Simulation summary

PBEsol+U gives Pr2MnTiO6 (space group Fm-3m) (remark: not the ground state) a magnetic moment of 0.90 μB/atom. PBE+U predicts that Eu3Sr2Ge10 (space group P-3m1) has a magnetic moment of 0.47 μB/atom. r2SCAN predicts that CoFe2MnB2 (space group Cm) has a magnetic moment of 1.52 μB/atom. PBEsol gives MnNbSi (space group P-62m) ((0001) in-plane biaxial strain of -1.5%) a magnetic moment of 0.24 μB/atom. PBE gives Al3CuNiCo (space group Pm) a magnetic moment of 0.10 μB/atom. SCAN predicts that Nb3V3C4 (space group P4mm) (at 2.5 GPa) has a magnetic moment of 0.20 μB/atom. PBEsol predicts that ThCo2Ge2 (space group P4/nmm) (spins ferromagnetic) (remark: doubtful) has a magnetic moment of 0.05 μB/atom. PBEsol predicts that MgEu2O3 (space group Immm) ((010) in-plane biaxial strain of -0.8%) has a magnetic moment of 2.33 μB/atom. PBEsol gives Ir2FeMoB2 (space group Pmn21) a magnetic moment of 0.34 μB/atom. PBE predicts that Ni3Fe3Si2 (space group Pmmm) ((100) in-plane biaxial strain of +2%) has a magnetic moment of 0.80 μB/atom. LDA predicts that a 2D sheet of BiFeSbTe4 has a magnetic moment of 0.51 μB/atom. PBEsol predicts that FeLiTl2F6 (space group P-3m1) has a magnetic moment of 0.50 μB/atom. PBEsol predicts that FeCoB (space group Fmmm) (+1.5% shear strain between [010] and [100]) has a magnetic moment of 0.91 μB/atom. PBE predicts that Fe3GeS4O (space group P-6m2) ((0001) plane strained biaxially by +2.4%, remaining dimensions unchanged) has a magnetic moment of 1.30 μB/atom. AM05 gives NbVC2 (space group P-6m2) ((0001) in-plane biaxial strain of -3%) a magnetic moment of 0.00 μB/atom. rev-vdW-DF2 predicts that NbReTe4 (space group P3m1) has a magnetic moment of 0.14 μB/atom. LDA predicts that NiPd (space group R-3m) has a magnetic moment of 0.50 μB/atom. PBEsol gives SnAlCr4C2 (space group P-6m2) ((0001) in-plane biaxial strain of -2.4%) a magnetic moment of 0.08 μB/atom. PBE+U gives Li12EuZn (space group Fm-3c) a magnetic moment of 0.53 μB/atom. r2SCAN predicts that Ni2FeP2O8 (space group P21/c) has a magnetic moment of 0.00 μB/atom. WC predicts that VZr (space group Cmmm) (remark: not the ground state) has a magnetic moment of 0.45 μB/atom. optB86b-vdW+U gives NiKP3O9 (space group R3) a magnetic moment of 0.14 μB/atom. HSE06 predicts that VSnGe2 (space group P-4m2) (lattice fixed to that of SnSiGe2) has a magnetic moment of 0.25 μB/atom. PBEsol predicts that Zn3AuMn4 (space group P4/mmm) (+1% strain applied along the [100] axis) has a magnetic moment of 1.73 μB/atom. revTPSS gives MnRhNiGe (space group F-43m) a magnetic moment of 1.05 μB/atom. r2SCAN gives CoFeB2 (space group Pmn21) a magnetic moment of 0.33 μB/atom. PBE gives PdCoFe2 (space group P-6m2) a magnetic moment of 1.83 μB/atom. PBEsol gives spinel Cr2HgS4 (-1% strain applied along the [001] axis) a magnetic moment of 0.85 μB/atom. When unstrained Cr2HgS4 (Fd-3m) is measured, the saturation moment per atom is 0.8571 μB (2 K, SQUID magnetometry). r2SCAN gives L12 FePt3 (space group Pm-3m) (on the lattice of VPt3) a magnetic moment of 1.18 μB/atom. As measured, unstrained FePt3 (disordered fcc, Fm-3m) has a saturation moment per atom of 1 μB (disordered by cold working, low temperature). PBE predicts that Cu2CdSnO4 (space group P-3m1) (+1% biaxial strain in the (10-10) plane) has a magnetic moment of 0.08 μB/atom. vdW-DF gives TiVO4 (space group I-4m2) a magnetic moment of 0.17 μB/atom. PW91 predicts that GaCuF4 (space group Cmmm) (lattice fixed to that of CuInF4) has a magnetic moment of 0.02 μB/atom.